Simulation summary

With DFT (LDA), we obtain for Ti in Fm-3m ((111) plane strained biaxially by +1.6%) a basal-plane ρλ of 5.207 10⁻¹⁶ Ω m² and a c-axis resistivity–mean free path product of 5.668 10⁻¹⁶ Ω m².

With DFT-PBE, we obtain for CaWO4 in I4_1/a a ΔHf of -2.64 eV atom⁻¹. Measurements on it find a formation enthalpy of -392.5 kcal/mol (298 K).

With DFT-PBEsol, we obtain for alpha-Pt2Si a bulk elastic modulus of 231 GPa.

Calculations on AlB2 in P6/mmm with DFT-PBEsol yield a c-axis resistivity–mean free path product of 6.737 10⁻¹⁶ Ω m².

With DFT-PBEsol, we obtain for NaLaO2 in R-3m (remark: without LO-TO splitting) a highest Γ-point phonon frequency of 416 cm⁻¹.

With DFT-PBEsol, we obtain for ZnSe (-2.4% [001] uniaxial strain, lateral dimensions fixed) a strain energy of 4.280 meV/atom and a uniaxial stress (+ tensile, − compressive) of -2.223 GPa.

Calculations on GaSb ((001) plane strained biaxially by -3.6%) with DFT-PBE yield a strain energy of 20.35 meV/atom and an average in-plane stress (σxx + σyy)/2 (tensile > 0) of -3.190 GPa.

Calculations on theta-TaN in P-6m2 with RPBE yield a volume of 11.1 Å³/atom. As measured, it has a volume of 10.78 Å³/atom (diffraction).